Within PBEsol, GaAl₂B₃N₆ (Cm, No. 8) is found to have a calculated E_gap of 4.1 eV.

Within rev-vdW-DF2, cubic CaSnO₃ is found to have an average electron effective mass of 0.21 mₑ.

Within r2SCAN, Ni (Fm3̄m, No. 225) is found to have a cell volume per atom of 11 A^3/atom. In experiments on it, the volume is 10.94 Å³/atom (diffraction).

Si₇C (P4̄3m, No. 215) was studied in GFN1-xTB (tight binding), where its N(E) within ~0.2 eV of E_F equals 0.142 states/eV per atom, its Voigt–Reuss–Hill shear modulus equals 52.67 GPa, its Hill Young's modulus E_H equals 135.5 GPa, its stiffness matrix element C11 equals 155.6 GPa, its stiffness matrix element C12 equals 80.94 GPa and its stiffness matrix element C44 equals 66.31 GPa.

ordered Hf₀.₅Zr₀.₅Se₂ (P3̄m1, No. 164) (-1% biaxial strain in the (0001) plane) was studied in PBE+D3(BJ), where its cell volume per atom equals 24 A^3/atom.

Within PBE, Ag₂InSn (P6̄m2, No. 187) is found to have a unit cell dimension a of 3.318 Å, a length of lattice vector c of 9.297 Å, a density ρ of 8.416 g/cm3, a mean distance to the closest neighbouring atom of 2.990 Å, a shortest Ag–X distance (X in the first shell) of 2.968 Å and a longest center-to-vertex distance in the Ag coordination polyhedron of 3.318 Å.

Within r2SCAN, SrTi2HfO6 (P4/mmm) is found to have a N(E) within ~0.2 eV of E_F of 0.453 states/eV per atom.

Within PBEsol, CuCo₂MnGe₂ (P3̄m1, No. 164) (+2.25% shear strain between [1-100] and [0001]) is found to have a calculated E_gap of 0.0 eV.

Within PBEsol, LiAuRe₂O₈ (I4̄, No. 82) is found to have an average electron effective mass of 0.72 mₑ.

ordered PbS₀.₇₅Se₀.₂₅ (Pmmm, No. 47) (-2.4% biaxial strain in the (001) plane) was studied in PET-OMat-S (machine-learned potential), where its E_strain equals 9.185 meV atom⁻¹ and its average of the two in-plane principal stresses (tension taken as positive) equals -2.301 GPa.

ordered Hf₀.₂₅Ti₀.₇₅O₂ (C2/m, No. 12) (+0.75% uniaxial strain along [001]) was studied in PBE, where its cell volume per atom equals 11 A^3/atom.

WN (P63mc) was studied in BLYP, where its N(E) within ~0.2 eV of E_F equals 0.684 states/eV per atom and its Fermi-surface average of v_F equals 3.617 10⁵ m/s.

Within SevenNet-0 (machine-learned potential), MnFeCo6 (P4/mmm) is found to have a cell volume per atom of 11 A^3/atom.

Within PBE, ordered ZnS₀.₂₅Se₀.₃₇₅Te₀.₃₇₅ (Pm, No. 6) (-3% biaxial strain in the (001) plane) is found to have a calculated E_gap of 0.3 eV.

Within optB88-vdW, Ca₃TiCAs₂ (P6̄m2, No. 187) (at 2 GPa) (remark: not the ground state) is found to have a net magnetic moment μ of 0.2 μB per atom.

Within PBE+U, Rb2CaMnF6 (P4/mmm) is found to have an enthalpy of formation of -3.4 eV/atom.

Within Stillinger-Weber (force field), CdZn₅STe₅ (P3m1, No. 156) (remark: without LO-TO splitting) is found to have a highest phonon wavenumber at q = 0 (without LO–TO splitting) of 391 1/cm.

Within PBEsol, MnCoNiAl (P4mm) (+2.25% shear strain between [110] and [001]) is found to have a mean distance to the closest neighbouring atom of 2.436 Å, a shortest Mn–X distance (X in the first shell) of 2.423 Å and a longest center-to-vertex distance in the Mn coordination polyhedron of 2.887 Å.

Pb₂CdSe₃ (Immm, No. 71) was studied in PBE, where its calculated smallest valence-to-conduction band gap at the same k-point equals 1.067 eV.

Within MACE-MPA-0 (machine-learned potential), Mg₂ZrSiO₆ (R3, No. 146) is found to have a Voigt–Reuss–Hill shear modulus of 86.75 GPa, a Hill Young's modulus E_H of 216.0 GPa, a stiffness matrix element C11 of 318.1 GPa, a stiffness matrix element C12 of 128.6 GPa, a stiffness matrix element C13 of 58.14 GPa and a stiffness matrix element C33 of 201.0 GPa.

Ca₂ZnO₂Cl₂ (I4/mmm, No. 139) (at 5 GPa) was studied in PBEsol+D3, where its cell volume per atom equals 15 A^3/atom.

Within PET-OMat-S (machine-learned potential), HfCu3O4 (P2/m) (at 1.5 GPa) is found to have a cell volume per atom of 13 A^3/atom.

Sr4Hf3O10 (I4/mmm) (on the lattice of Sr4Ti3O10) was studied in HSE03, where its calculated E_gap equals 5.3 eV.

InGa3Se2S2 (P3m1) (+3% uniaxial strain along [1-100]) was studied in r²SCAN+D4, where its calculated smallest valence-to-conduction band gap at the same k-point equals 1.256 eV.